1. Co3MnTe2Se2 (space group Cmm2, #35): SevenNet-l3i5 (machine-learned potential) volume 19.4 Å³/atom
2. W2Cu5Pt7Au2 (space group I-42m): EAM (force field) (remark: without LO-TO splitting) highest zone-center phonon frequency 202 cm-1
3. CdSr5 (space group P4/mmm, #123): r2SCAN meta-GGA formation energy -0.11 eV/atom
4. Ir6ZrHfB (space group F-43m, #216): HSE06 hybrid DFT theoretical band gap 0.00 eV
5. WNb2HfC3 (space group R3m, #160), under 6 GPa: PET-OMat-S (machine-learned potential) volume 12.4 Å³/atom
6. AlCu2Ca (space group R-3m, #166), with the lattice vectors of BaCu2Al: SevenNet-l3i5 (machine-learned potential) shear modulus (Hill average) 14.48 GPa, Young's modulus (Hill average) 36.59 GPa, elastic constant C11 90.30 GPa, elastic constant C12 31.63 GPa, elastic constant C13 2.56 GPa, elastic constant C33 28.04 GPa
7. GaCu3Te4 (space group I-42m, #121): PET-OMat-S (machine-learned potential) shear modulus (Hill average) 8.57 GPa, Young's modulus (Hill average) 24.36 GPa, elastic constant C11 57.73 GPa, elastic constant C12 48.50 GPa, elastic constant C13 47.47 GPa, elastic constant C33 57.69 GPa
8. TiGeO4 (space group I-4, #82): DFT (PBEsol) elastic constant C33 39.90 GPa, elastic constant C44 4.16 GPa, Poisson's ratio (Hill average) 0.155, longitudinal speed of sound in a polycrystal 3.056 km/s, elastic Debye temperature 232.8 K
9. AuAgZr6 (space group Pm-3, #200): PET-MAD-S 1.6 (machine-learned potential) shear modulus (Hill average) 38.33 GPa, Young's modulus (Hill average) 102.1 GPa, elastic constant C11 171.6 GPa, elastic constant C12 65.70 GPa, elastic constant C44 30.82 GPa, Poisson's ratio (Hill average) 0.332
10. KFe2S2 (space group I4/mmm): MS-PBEl (remark: doubtful: it includes the strain energy of another functional's geometry) formation energy -0.50 eV/atom
11. Pd9La2Sr (space group R-3m, #166): DFT (PBEsol) density of states within about 0.4 eV of the Fermi level 0.587 states/eV per atom
12. AlHg2AgS4 (space group I-42m, #121): r2SCAN meta-GGA mean electron effective mass 0.14 m_e
13. Mg4Pt2PdAu (space group R-3m): r2SCAN meta-GGA volume 16.0 Å³/atom
14. Sc2AsSb (space group P63/mmc): TM density of states within about 0.2 eV of the Fermi level 0.244 states/eV per atom
15. KAlTe2 (space group P42/m), +1.5% biaxial strain in the (001) plane: mBJ theoretical smallest direct gap 3.273 eV
16. TiHf2Se6 (space group C2/m, #12), +1% [010] uniaxial strain: DFT-LDA density of states within about 0.2 eV of the Fermi level 0.113 states/eV per atom
17. InZnLa (space group P63mc, #186): DFT (PBEsol) lattice constant a 4.733 Å, lattice constant c 7.650 Å, density 7.141 g/cm³, mean distance to the nearest neighbour 2.906 Å
18. Fe4BaO7 (space group P63/m, #176), +2.25% [1-100] uniaxial strain: DFT (PBEsol) (remark: not the ground state; doubtful) volume 12.2 Å³/atom; vs expt.: unstrained Fe4BaO7 (P63/m): volume 13.27 Å³/atom (diffraction)
19. Al3NiCo (space group Imm2, #44), ε_biax = +1% in the (100) plane, all other strains zero: DFT-LDA density of states within about 0.2 eV of the Fermi level 0.637 states/eV per atom
20. PtHgF6 (space group R-3), +1.6% uniaxial strain along [0001], other dimensions held: r2SCAN meta-GGA theoretical smallest direct gap 2.222 eV
21. ordered MgHf0.5Zr0.5Sb2 (space group P2/m, #10): HSE06 hybrid DFT density of states within about 0.2 eV of the Fermi level 0.179 states/eV per atom
22. Ir2NiAg3 (space group C2/m): r2SCAN meta-GGA formation energy 0.36 eV/atom
23. Ga2SeSTe (space group Cc, #9), shear strain of +3% between the [010] and [001] directions: PET-MAD-S 1.6 (machine-learned potential) energy relative to the unstrained cell 1.760 meV/atom, shear stress 0.675 GPa
24. AlLiAuSc (space group F-43m, #216): MACE-MPA-0 (machine-learned potential) longitudinal speed of sound in a polycrystal 4.714 km/s, transverse speed of sound in a polycrystal 2.657 km/s, elastic Debye temperature 343.6 K
25. SnNaPO5 (space group C2/c, #15): HSE06 hybrid DFT volume 12.1 Å³/atom
26. AlFeHf2 (space group P4/mmm, #123), magnetic ordering: 120° spiral: DFT (PBEsol) (remark: doubtful) density of states within about 0.4 eV of the Fermi level 0.823 states/eV per atom, largest spin moment on one atom 0.888 μB, energy relative to the parallel start 95.73 meV per Fe atom
27. In2YRbI6 (space group R3, #146): r2SCAN-L (remark: doubtful: it includes the strain energy of another functional's geometry) formation energy -1.30 eV/atom
28. ordered In0.75Ga0.25P (space group Amm2, #38), (001) in-plane biaxial strain of +1.5%: DFT (PBEsol) lowest optical phonon at the zone centre (negative if imaginary) 53.33 cm⁻¹
29. NiTi2F9 (space group P-3m1, #164): TM (remark: doubtful: it includes the strain energy of another functional's geometry) formation energy -3.02 eV/atom
30. barium zirconate (space group I4/mcm, #140): DD-r2SCANH theoretical band gap 5.55 eV; vs expt.: BaZrO3 (cubic perovskite, Pm-3m): band gap 5.3 eV
31. Al8Ag2Ni3Rh3 (space group P4/mmm, #123): HSE06 hybrid DFT volume 13.4 Å³/atom
32. Sc4As2PSe (space group P4/mmm, #123): MS-PBEl density of states within about 0.2 eV of the Fermi level 0.214 states/eV per atom